Within PBE+rVV10L, the molybdenum nitride MoN (P6_3/mmc) ((0001) in-plane biaxial strain of +1%) is found to have an electronic DOS g(EF) of 0.391 states/eV per atom, an energy relative to the unstrained structure of 4.370 meV/atom and an average in-plane stress (tensile positive) of 6.958 GPa.
A 2D sheet of tantalum selenide TaSe2 was studied in GGA-PBE, where its electronic DOS g(EF) equals 0.651 states/eV per atom.
Within GGA-PBEsol, the Pt-Ni-Al compound PtNi3Al4 (P4/mmm) ((001) in-plane biaxial strain of +1.6%) is found to have an electronic DOS g(EF) of 0.411 states/eV per atom.
Within LAK, the silver indium nitride AgIn2N (P4/mmm) is found to have an electronic DOS g(EF) of 0.360 states/eV per atom.
B1 ZrC was studied in DFT-LDA, where its electronic DOS g(EF) equals 0.148 states/eV per atom.
Within vdW-DF-cx, the Zr-Sc compound Zr3Sc (Pm-3m) (shear strain of +3.38% between the [110] and [001] directions) is found to have an electronic DOS g(EF) of 1.592 states/eV per atom.
BiPb2PO6 (P4/mmm) was studied in GGA-PBEsol, where its electronic DOS g(EF) equals 0.158 states/eV per atom.
cubic RuSrO3 (Pm-3m) was studied in WC, where its electronic DOS g(EF) equals 0.554 states/eV per atom, its spin polarization near the Fermi level equals 7.41 % and its maximum atom-resolved spin moment equals 0.862 Bohr magnetons. In the lab, RuSrO3 (Pnma) shows an ordered moment of 1.4 μB (for Ru, neutron powder diffraction).
Within GGA-PBE, simple cubic Ge (Pm-3m) is found to have an electronic DOS g(EF) of 0.506 states/eV per atom and a stiffness matrix element C44 of 10.80 GPa.
Pd2AuAg (C2/m) (at 15 GPa) was studied in r²SCAN+SOC, where its electronic DOS g(EF) equals 0.490 states/eV per atom and its average electron speed at the Fermi level equals 5.767 10⁵ m/s.
Within DFT-LDA, B1 TaC is found to have an electronic DOS g(EF) of 0.318 states/eV per atom and an average electron speed at the Fermi level of 9.664 10⁵ m/s.
Within WC, the palladium cadmium antimonide Pd3Cd3Sb2 (Pm) is found to have an electronic DOS g(EF) of 0.397 states/eV per atom.
IrCuAl (P3m1) was studied in r2SCAN meta-GGA, where its electronic DOS g(EF) equals 0.378 states/eV per atom and its average electron speed at the Fermi level equals 6.083 10⁵ m/s.
WAsI (P-6m2) was studied in DFT-LDA, where its electronic DOS g(EF) equals 0.914 states/eV per atom.
Sb (Im-3m) was studied in GGA-PBEsol, where its electronic DOS g(EF) equals 0.586 states/eV per atom and its average electron speed at the Fermi level equals 14.47 10⁵ m/s.
Pt (Im-3m) was studied in GGA-PBE, where its electronic DOS g(EF) equals 1.037 states/eV per atom and its average electron speed at the Fermi level equals 6.579 10⁵ m/s.
ordered Ta0.5Nb0.5C (P-6m2) (P = 3 GPa) was studied in GGA-PBEsol, where its electronic DOS g(EF) equals 0.370 states/eV per atom and its average electron speed at the Fermi level equals 5.401 10⁵ m/s.
the lanthanum nickel zinc sulfide La2NiZnS6 (R-3) (P = 4 GPa) was studied in r2SCAN meta-GGA, where its electronic DOS g(EF) equals 0.368 states/eV per atom.
Within DFT-LDA, Sn2CGe (P-4m2) (P = 1.5 GPa) is found to have an electronic DOS g(EF) of 0.082 states/eV per atom.
Within r2SCAN meta-GGA, the molybdenum phosphide MoP (P6_3/mmc) ([1-100] axis strained uniaxially by +3%) (remark: doubtful) is found to have an electronic DOS g(EF) of 0.454 states/eV per atom.
Within rVV10, Ge2InGaTe5 (P3m1) is found to have an electronic DOS g(EF) of 0.408 states/eV per atom.
PtPdGeSi (Pm) (P = 10 GPa) was studied in GGA-PBE, where its electronic DOS g(EF) equals 0.243 states/eV per atom.
Within GGA-PBEsol, the lanthanum yttrium platinum germanide LaYPt4Ge4 (P4mm) is found to have an electronic DOS g(EF) of 0.553 states/eV per atom.
the tungsten titanium nitride WTiN2 (P3m1) was studied in GGA-PBE, where its electronic DOS g(EF) equals 0.586 states/eV per atom.